Simulation summary

MgGeO3 [C2/m], -0.75% uniaxial strain along [100] by GGA-PBE => volume 11.3 Å^3/atom [measured: unstrained MgGeO3 (C2/c): volume 10.88 Å³/atom (293 K, diffraction)]
AuCu3-type YIn₃ [Pm3̄m, #221] by GGA-PBE => volume 25.2 Å^3/atom [measured: volume 24.33 Å³/atom (diffraction)]
rhombohedral ScZnAlO₄ [R3m, #160], -1% biaxial strain in the (0001) plane by GGA-PBE => volume 11.0 Å^3/atom
tetragonal YPb₂TaO₆ [P4/mmm, #123], at 4 GPa by PET-OMat-S (machine-learned potential) => volume 14.6 Å^3/atom